- monoclinic KHF (C2/m, no. 12): PBEsol volume 17 A^3/atom
- tetragonal ordered Si0.1Ge0.9 (I-4m2, no. 119): r²SCAN+rVV10 volume 22 A^3/atom
- lakargiite (ZrCaO3): rigid-ion Morse (force field) volume 13 A^3/atom [measured: volume 12.87 Å³/atom (diffraction)]
- monoclinic AuAsTe4 (C2/m, no. 12), at p = 6 GPa: SCAN+rVV10 volume 24 A^3/atom
- pyrochlore-type In2Si2O7: LDA volume 9 A^3/atom [measured: In2Si2O7 (C2/m): volume 11.89 Å³/atom (300 K, diffraction)]
- trigonal Hg3Cd3Se5Te (P3m1, no. 156), (10-10) biaxial strain, ε = -0.5%: Stillinger-Weber (force field) volume 29 A^3/atom
- tetragonal SiO2 (I4/m, no. 87): rigid-ion Morse (force field) volume 11 A^3/atom [measured: SiO2 (P3221): volume 12.58 Å³/atom (298 K, diffraction)]
- monoclinic Pb2Sb2O7 (C2/m, no. 12): LDA volume 18 A^3/atom [measured: Pb2Sb2O7 (Fd-3m): volume 12.78 Å³/atom (diffraction)]
- tetragonal Au3Ti (P4/mmm, no. 123): PET-OMat-S (machine-learned potential) volume 18 A^3/atom
- rhombohedral Zn3Mg2STe4 (R3m, no. 160): vdW-DF-cx volume 29 A^3/atom
- orthorhombic TlLiCl2 (Cmcm, no. 63), (010) biaxial strain, ε = +1.5%: PBEsol volume 25 A^3/atom
- RbGaTe2 (I4/mcm): CAM-B3LYP volume 36 A^3/atom
- tetragonal GaAlNaLiS4 (I-4, no. 82): PBE0 volume 22 A^3/atom
- 2H-TaS2 (P63/mmc), +3% uniaxial strain along [11-20]: HSE06+D3(BJ) volume 18 A^3/atom [measured: unstrained TaS2 (P63/mmc): volume 19.18 Å³/atom (diffraction)]
- monoclinic SiP (C2/m, no. 12): rVV10 volume 21 A^3/atom [measured: SiP (Cmc21): volume 20.64 Å³/atom (293 K, diffraction)]
- trigonal NbTaSi2C4 (P3m1, no. 156), (10-10) biaxial strain, ε = -1.5%: PET-OMat-S (machine-learned potential) volume 12 A^3/atom